- collapsed tetragonal calcium iron arsenide, (101) surface, 3.7 Å slab: PBE (remark: doubtful) calculated direct band gap 0.327 eV
- TiSiO4 (Cmmm), (010) surface, 9.5 Å film: HSEsol calculated direct band gap 1.940 eV
- β-quartz beryllium difluoride: HSE06 calculated direct band gap 10.50 eV
- MgZnPI (P3m1), (11-20) surface, 4.3 Å slab: optB88-vdW calculated direct band gap 2.617 eV
- Sn3ZnO4 (Pmm2), 2D sheet, 2 layers thick: HSE06@PBE calculated direct band gap 2.266 eV
- silicon(IV) oxide (C2221), (110) surface, 4.4 Å slab: HSE06@PBE calculated direct band gap 7.466 eV [measured: bulk SiO2 (P42/mnm): optical gap = 8.75 eV (single crystal, 290 K, optical absorption threshold)]
- Li2NbBiO6 (R-3), (11-20) surface, 7.8 Å film: HSE03 calculated direct band gap 2.220 eV
- Zn5S4Te (I-4m2), (100) surface, 7.8 Å film: HSE06 calculated direct band gap 2.413 eV